{"formula": "rutile GeO2", "case": "(1 0 0) surface plane, thickness t = 8.9 Å", "xc": "r²SCAN", "conduction band minimum below the vacuum level [eV]": 5.82}
{"formula": "monoclinic Pt4S2SbSe5", "sg": "Pm, No. 6", "case": "middle dopant–dopant configuration", "xc": "vdW-DF", "remark": "doubtful: it includes the strain energy of another functional's geometry", "pair association energy (negative favors association) [eV]": 0.016}
{"formula": "orthorhombic NbScSi2", "sg": "Pmn21, No. 31", "case": "(1 0 0) surface plane, thickness t = 3.7 Å", "xc": "LDA", "remark": "doubtful: the gap is so narrow that the bands may be crossed or inverted", "theoretical direct gap Eg,dir [eV]": 0.067}
{"formula": "rhombohedral GeSSnTe", "sg": "R3m, No. 160", "case": "neutral S-on-Te antisite, 28-atom supercell, referenced to the pure elements", "xc": "MACE-MPA-0 (machine-learned potential)", "defect formation energy [eV]": -0.14}
{"formula": "zinc blende MgSe", "case": "(1 1 0) surface plane, thickness t = 4.2 Å", "xc": "r²SCAN", "VBM depth below vacuum [eV]": 6.72}
{"formula": "zinc-blende GeC", "sg": "F-43m", "xc": "PET-OMat-S (machine-learned potential)", "V/N [A^3/atom]": 12.2}
{"formula": "trigonal O2Sn", "sg": "P3121, No. 152", "case": "(10-10) surface plane, thickness t = 10.6 Å", "xc": "PBEsol", "conduction band minimum below the vacuum level [eV]": 6.40, "measured": "O2Sn (P42/mnm): electron affinity = 4.8 eV"}
{"formula": "orthorhombic Ge5Sn", "sg": "Imm2, No. 44", "case": "As dopant on a Ge site (next to 2 Ge and 2 Sn), 20% As doping, in-plane biaxial strain of +1.6%, (100) orientation (pseudocubic {110})", "xc": "LDA", "N(E) within ~0.4 eV of EF [states/eV per atom]": 0.387}
{"formula": "HfOS", "sg": "P213", "case": "(001) surface, 11.3 Å film", "xc": "HSE06@PBE", "conduction band minimum below the vacuum level [eV]": 2.43}
{"formula": "orthorhombic Ge2HfSi2Ti", "sg": "F222, No. 22", "case": "(1 1 0) surface plane, thickness t = 6.5 Å", "xc": "PBE", "workfunction [eV]": 4.57}
{"formula": "monoclinic CNa4O6Zr", "sg": "C2, No. 5", "case": "(1 0 0) surface plane, thickness t = 4.7 Å", "xc": "PET-MAD-S 1.6 (machine-learned potential)", "γ_surf [J/m²]": 0.64}
{"formula": "hcp Ru", "sg": "P63/mmc", "case": "(10-10) surface, 11.6 Å film", "xc": "PBEsol", "workfunction [eV]": 4.92, "measured": "work function = 4.6 eV (single crystal, (10-10) face, recommended from several methods)"}
{"formula": "rhombohedral BiInMnTe4", "sg": "R3m, No. 160", "xc": "PBE+D3(BJ)", "E_f [eV per atom]": -0.21}
{"formula": "CoNiAl", "sg": "P3m1", "xc": "PBE", "V/N [A^3/atom]": 11.9}
{"formula": "CuPt-ordered InAlP2", "sg": "R3m", "case": "(11-20) surface, 8.0 Å film", "xc": "PBE", "remark": "doubtful: it includes the strain energy of another functional's geometry", "γ_surf [J/m²]": 0.68}
{"formula": "orthorhombic Mg3Se3TeZn", "sg": "Imma, No. 74", "xc": "optB88-vdW", "me* [m_e]": 0.50}
{"formula": "double perovskite NiO6Sr2W", "sg": "I4/m, No. 87", "xc": "PBE", "remark": "not the ground state", "largest single-site spin moment (m_max) [μ_B]": 1.583, "measured": "ordered moment = 1.9 μB (for Ni, give or take 0.2, at 1.5 K, by neutron diffraction, on a powder)"}
{"formula": "Al5PAs4", "sg": "I-4m2", "case": "Pb substituting for Al (site 3 of 3), 1 in 25", "xc": "PBE0", "theoretical max. energy gap near EF [eV]": 1.455, "theoretical ε(lowest unoccupied) − ε(highest occupied) [eV]": 1.186, "largest single-site spin moment (m_max) [μ_B]": 0.111}
{"formula": "tetragonal B2CoFe", "sg": "I-4m2, No. 119", "xc": "AM05", "N(E) within ~0.4 eV of EF [states/eV per atom]": 0.621, "spin polarisation near the Fermi level [%]": -38.52, "largest single-site spin moment (m_max) [μ_B]": 1.431}
{"formula": "trigonal MgO2Zn", "sg": "P3m1, No. 156", "case": "(11-20) surface plane, thickness t = 6.6 Å", "xc": "HSE06", "conduction band minimum below the vacuum level [eV]": 3.15}
{"formula": "alpha-Li2O", "case": "(1 1 0) surface plane, thickness t = 4.9 Å", "xc": "PBE", "VBM depth below vacuum [eV]": 4.72}
{"formula": "pyrite PdSe2", "case": "(0 1 0) surface plane, thickness t = 6.3 Å", "xc": "revPBE", "remark": "doubtful", "N(E) within ~0.2 eV of EF [states/eV per atom]": 0.273}
{"formula": "cubic GePt4Si3Ti4", "sg": "P-43m, No. 215", "xc": "PBEsol", "V/N [A^3/atom]": 16.8}
{"formula": "trigonal GeSi", "sg": "P3m1, No. 156", "case": "neutral Ge-on-Si antisite, supercell size: 36 atoms", "xc": "PBE", "theoretical max. energy gap near EF [eV]": 0.388, "theoretical ε(lowest unoccupied) − ε(highest occupied) [eV]": 0.388, "measured": "Si0.5Ge0.5 (alloy, amorphous): optical gap = 1.45 eV (film, hydrogenated a-Si,Ge:H, about 50 at.% Ge, glow discharge, Tauc plot)"}
{"formula": "cubic Mo4ScTa", "sg": "F-43m, No. 216", "case": "neutral Mo-on-Ta antisite, supercell size: 24 atoms", "xc": "PBE", "N(E) within ~0.4 eV of EF [states/eV per atom]": 0.590}
{"formula": "Zn2SSe", "sg": "Cm", "case": "(010) surface, 9.7 Å film", "xc": "HSE06@PBE", "conduction band minimum below the vacuum level [eV]": 3.37}
{"formula": "stannite CdCu2GeSe4", "case": "(1 0 0) surface plane, thickness t = 11.5 Å", "xc": "PBE", "VBM depth below vacuum [eV]": 5.44}
{"formula": "rhombohedral CoNiO2", "sg": "R-3m, No. 166", "case": "(11-20) surface plane, thickness t = 7.0 Å", "xc": "r²SCAN", "remark": "doubtful: it includes the strain energy of another functional's geometry", "γ_surf [J/m²]": 1.71}
{"formula": "BaTiSe2H2", "sg": "Pmm2", "case": "Bi substituting for Se (6-fold site), 1 in 8", "xc": "PBE", "a [Å]": 3.655, "b lattice parameter [Å]": 3.986, "cell length c [Å]": 7.332, "average distance from the dopant site to its 6 nearest neighbors [Å]": 2.879, "relative change in mean atomic volume [%]": 3.031}
{"formula": "Rh2O3(II)-type In2O3", "case": "neutral Li at an interstitial site, supercell size: 40 atoms", "xc": "r²SCAN", "maximum change in position of a host atom [Å]": 0.410}
{"formula": "trigonal C2PbSi", "sg": "P3m1, No. 156", "case": "neutral Li at an interstitial site, supercell size: 36 atoms", "xc": "PBEsol", "maximum change in position of a host atom [Å]": 0.109}
{"formula": "Ge2S4Se3Sn2Te", "case": "atomically thin sheet", "xc": "rev-vdW-DF2", "remark": "doubtful", "workfunction [eV]": 5.80}